DFT results

## Pd₄GeTi (P6̄m2, No. 187), at 3 GPa
DFT-PBE results
mean density of states in a window of roughly ±0.2 eV centred on EF: 0.721 states/eV per atom

## stannic oxide (P3₂21, No. 154)
DFT-PBE results
remark: without LO-TO splitting
ω_max(Γ): 753 cm⁻¹
experiment: SnO2 (rutile, P42/mnm): highest zone-centre phonon = 779.5 cm⁻¹ (powder, 80 K, Raman spectroscopy)

## Cu₂ZnTiS₄ (I4̄2m, No. 121)
MACE-MPA-0 (machine-learned potential) results
atomic volume: 20 Å3/atom

## Cu₃BrI₂ (Cc, No. 9)
PET-MAD-S 1.6 (machine-learned potential) results
G_VRH: 13.57 GPa
polycrystalline Young's modulus (Hill): 37.17 GPa
ω_max(Γ) of the simulation cell: 161.6 cm⁻¹
ΔE vs. Imm2 order: -0.242 meV per atom